Ti3VO8 [P-4m2, No. 115], +0.8% uniaxial strain parallel to [001] by DFT (PBE) => a-axis length 3.779 angstrom, unit-cell parameter c 9.708 angstrom, theoretical density 3.864 g cm⁻³, mean nearest-neighbor separation 1.936 angstrom, minimum distance from Ti to its nearest neighbors 1.939 angstrom, first-shell Ti bond distance (max.) 2.031 angstrom
Li3AgCr2F12 [P-3, No. 147] by PBE+U => a-axis length 5.120 angstrom, unit-cell parameter c 9.690 angstrom
Ge3Si3N8 [P-6], +2.4% biaxial strain in the (0001) plane by DFT (PBE) => a-axis length 8.075 angstrom, unit-cell parameter c 2.989 angstrom, theoretical density 4.075 g cm⁻³, mean nearest-neighbor separation 1.797 angstrom, minimum distance from N to its nearest neighbors 1.771 angstrom, first-shell N bond distance (max.) 1.905 angstrom
ZrTiH2 [Pm], +1.5% biaxial strain in the (001) plane by DFT (PBE) => a-axis length 5.808 angstrom, cell parameter along the b axis 3.171 angstrom, unit-cell parameter c 7.727 angstrom, theoretical density 4.960 g cm⁻³, mean nearest-neighbor separation 1.935 angstrom, minimum distance from Zr to its nearest neighbors 2.023 angstrom
Mn2ReCSn [P4/mmm, No. 123], (001)-plane biaxial strain: +0.5% by DFT (PBEsol) => a-axis length 3.919 angstrom, unit-cell parameter c 4.072 angstrom, theoretical density 11.33 g cm⁻³, mean nearest-neighbor separation 2.137 angstrom, minimum distance from Mn to its nearest neighbors 1.960 angstrom, first-shell Mn bond distance (max.) 1.960 angstrom
In2YAlN4 [P3m1, No. 156], (0001)-plane biaxial strain: +0.75% by DFT (PBE) => a-axis length 3.554 angstrom, unit-cell parameter c 11.23 angstrom, theoretical density 5.429 g cm⁻³, mean nearest-neighbor separation 2.089 angstrom, minimum distance from In to its nearest neighbors 2.169 angstrom, first-shell In bond distance (max.) 2.217 angstrom
VFeCl6, 2D form by DFT (PBEsol) (remark: doubtful) => a-axis length 5.959 angstrom
Ni2InSb [Pmma, No. 51] by DFT (PBE) => a-axis length 5.113 angstrom, cell parameter along the b axis 4.001 angstrom, unit-cell parameter c 6.887 angstrom, theoretical density 8.344 g cm⁻³, mean nearest-neighbor separation 2.587 angstrom, minimum distance from Ni to its nearest neighbors 2.557 angstrom
WGeSi [Cm, No. 8], -1.6% uniaxial strain parallel to [001] by DFT (PBEsol) => a-axis length 8.642 angstrom, cell parameter along the b axis 3.270 angstrom, unit-cell parameter c 12.43 angstrom, theoretical density 11.24 g cm⁻³, mean nearest-neighbor separation 2.610 angstrom, minimum distance from W to its nearest neighbors 2.571 angstrom
Mo2CrN3 [Cmc21] by DFT (PBEsol) => a-axis length 2.785 angstrom, cell parameter along the b axis 14.52 angstrom, unit-cell parameter c 5.462 angstrom, theoretical density 8.601 g cm⁻³, mean nearest-neighbor separation 2.074 angstrom, minimum distance from Mo to its nearest neighbors 2.095 angstrom
YCo2Si [P63/mmc] by DFT (PBE) => a-axis length 5.201 angstrom, unit-cell parameter c 14.80 angstrom
Na2TiMoO6 [R3, No. 146] by DFT (PBEsol) => a-axis length 5.398 angstrom, unit-cell parameter c 13.39 angstrom, theoretical density 4.212 g cm⁻³, mean nearest-neighbor separation 1.944 angstrom
Pb2BiVO6 [P4/mmm, No. 123] by DFT (PBEsol) (remark: not the ground state) => a-axis length 4.159 angstrom, unit-cell parameter c 8.118 angstrom, theoretical density 9.109 g cm⁻³, mean nearest-neighbor separation 2.118 angstrom
TiWGa6 [C2/m, No. 12] by DFT (PBE) => a-axis length 9.453 angstrom, cell parameter along the b axis 3.779 angstrom, unit-cell parameter c 7.610 angstrom, theoretical density 8.671 g cm⁻³, mean nearest-neighbor separation 2.676 angstrom, β (conventional cell) 113.7 deg
Mg5ZnO6 [P2/m, No. 10] by DFT (PBE) => a-axis length 5.219 angstrom, cell parameter along the b axis 3.016 angstrom, unit-cell parameter c 7.381 angstrom, theoretical density 4.043 g cm⁻³, mean nearest-neighbor separation 2.121 angstrom, β (conventional cell) 90.02 deg
delta1-molybdenum mononitride, (0001)-plane biaxial strain: +1.5% by DFT (PBEsol) => a-axis length 2.889 angstrom, unit-cell parameter c 2.800 angstrom, theoretical density 9.023 g cm⁻³, mean nearest-neighbor separation 2.178 angstrom, minimum distance from N to its nearest neighbors 2.178 angstrom, first-shell N bond distance (max.) 2.178 angstrom [expt.: unstrained MoN (Bh, P-6m2): a = 2.87, c = 2.81 Å; unstrained MoN (hexagonal): density = 9.18 g/cm³ (theoretical (full) density)]
Bi5SbSe9, 2D form by DFT (PBEsol) => a-axis length 4.090 angstrom, cell parameter along the b axis 21.28 angstrom, mean nearest-neighbor separation 2.860 angstrom, thickness excluding van der Waals radii 6.992 angstrom
orthorhombic platinum silicide [Pnma, No. 62], (001)-plane biaxial strain: -1.2% by DFT (PBE) => a-axis length 5.591 angstrom, cell parameter along the b axis 3.582 angstrom, unit-cell parameter c 6.067 angstrom, theoretical density 12.20 g cm⁻³, mean nearest-neighbor separation 2.434 angstrom, minimum distance from Si to its nearest neighbors 2.434 angstrom [expt.: PtSi (Pnma): a = 5.577 Å (diffraction, on the paper's own axes); unstrained PtSi (MnP type, Pnma): density = 12.4 g/cm³]
Ti2NbCN2 [Amm2], +0.5% biaxial strain in the (100) plane by DFT (r2SCAN) => a-axis length 4.325 angstrom, cell parameter along the b axis 4.351 angstrom, unit-cell parameter c 13.05 angstrom, theoretical density 6.186 g cm⁻³, mean nearest-neighbor separation 2.144 angstrom, minimum distance from C to its nearest neighbors 2.139 angstrom
Hf2Ge [I4/mcm, No. 140], (001)-plane biaxial strain: -1% by DFT (PBE) => a-axis length 6.566 angstrom, unit-cell parameter c 5.357 angstrom, theoretical density 12.36 g cm⁻³, mean nearest-neighbor separation 2.772 angstrom, minimum distance from Hf to its nearest neighbors 2.819 angstrom, first-shell Hf bond distance (max.) 3.508 angstrom [expt.: unstrained Hf2Ge (I4/mcm): a = 6.596, c = 5.291 Å (polycrystal, X-ray powder diffraction)]
rhombohedral germanium telluride, (0001)-plane biaxial strain: +1.5% by DFT (PBE) => a-axis length 4.290 angstrom, unit-cell parameter c 10.77 angstrom, theoretical density 5.814 g cm⁻³, mean nearest-neighbor separation 2.873 angstrom, minimum distance from Te to its nearest neighbors 2.873 angstrom, first-shell Te bond distance (max.) 2.873 angstrom [expt.: unstrained GeTe (R3m): a = 4.162, c = 10.672 Å (polycrystal, 295 K, XRD), density = 6.14 g/cm³]
TiInN2 [C2/m, No. 12], +0.5% uniaxial strain parallel to [010] by DFT (PBE) => a-axis length 10.40 angstrom, cell parameter along the b axis 3.151 angstrom, unit-cell parameter c 5.707 angstrom, theoretical density 6.854 g cm⁻³, mean nearest-neighbor separation 2.155 angstrom, minimum distance from In to its nearest neighbors 2.223 angstrom
CdGeAs2 (cadmium germanium arsenide) [Fdd2, No. 43] by DFT (PBEsol) => a-axis length 8.418 angstrom, cell parameter along the b axis 8.419 angstrom, unit-cell parameter c 11.32 angstrom, theoretical density 5.547 g cm⁻³, mean nearest-neighbor separation 2.494 angstrom [expt.: CdGeAs2 (chalcopyrite, I-42d): density = 5.6 g/cm³ (298 K, crystalline)]
Sc4Mn7Al [P-3m1, No. 164], -2% uniaxial strain parallel to [11-20] by DFT (r2SCAN) => a-axis length 4.870 angstrom, unit-cell parameter c 8.305 angstrom, theoretical density 5.845 g cm⁻³, mean nearest-neighbor separation 2.526 angstrom, minimum distance from Mn to its nearest neighbors 2.311 angstrom, first-shell Mn bond distance (max.) 3.042 angstrom
Ge3Si [R3m] by DFT (PBEsol) => a-axis length 3.962 angstrom, unit-cell parameter c 19.41 angstrom, theoretical density 4.645 g cm⁻³, mean nearest-neighbor separation 2.412 angstrom, minimum distance from Si to its nearest neighbors 2.397 angstrom, first-shell Si bond distance (max.) 2.416 angstrom
Hf2MoN3 [Immm, No. 71] by DFT (PBE) => a-axis length 3.150 angstrom, cell parameter along the b axis 4.478 angstrom, unit-cell parameter c 9.536 angstrom, theoretical density 12.22 g cm⁻³, mean nearest-neighbor separation 2.215 angstrom
CaRh2O4 [Fd-3m, No. 227], +4.5% uniaxial strain parallel to [111] by DFT (PBE) => a-axis length 9.026 angstrom, theoretical density 5.611 g cm⁻³, mean nearest-neighbor separation 2.114 angstrom, minimum distance from Rh to its nearest neighbors 2.086 angstrom, first-shell Rh bond distance (max.) 2.112 angstrom, strain averaged over the two transverse directions -1.484 %
B2NP [R3m] by DFT (PBE) => a-axis length 2.915 angstrom, unit-cell parameter c 14.48 angstrom, theoretical density 3.114 g cm⁻³, mean nearest-neighbor separation 1.694 angstrom
CdAs [Pbca, No. 61] by DFT (PBEsol) => a-axis length 5.961 angstrom, cell parameter along the b axis 7.819 angstrom, unit-cell parameter c 8.022 angstrom, theoretical density 6.656 g cm⁻³, mean nearest-neighbor separation 2.544 angstrom, minimum distance from Cd to its nearest neighbors 2.631 angstrom [expt.: a = 5.993, b = 7.819, c = 8.011 Å (powder, X-ray diffraction, on the paper's own axes), density = 6.63 g/cm³ (orthorhombic)]
Zn8Se7Te [R3m, No. 160] by DFT (PBEsol) => a-axis length 4.027 angstrom, unit-cell parameter c 78.87 angstrom, theoretical density 5.413 g cm⁻³, mean nearest-neighbor separation 2.449 angstrom, minimum distance from Se to its nearest neighbors 2.426 angstrom, first-shell Se bond distance (max.) 2.457 angstrom
Ag3CuIn4 [Pmm2, No. 25], (001)-plane biaxial strain: -0.75% by DFT (r2SCAN) => a-axis length 3.118 angstrom, cell parameter along the b axis 8.707 angstrom, unit-cell parameter c 5.982 angstrom, theoretical density 8.654 g cm⁻³, mean nearest-neighbor separation 2.809 angstrom, minimum distance from In to its nearest neighbors 2.748 angstrom
CoPtPdNi [Pm, No. 6], (001)-plane biaxial strain: -0.5% by DFT (PBEsol) => a-axis length 5.294 angstrom, cell parameter along the b axis 2.646 angstrom, unit-cell parameter c 7.723 angstrom, theoretical density 13.69 g cm⁻³, mean nearest-neighbor separation 2.586 angstrom, minimum distance from Ni to its nearest neighbors 2.575 angstrom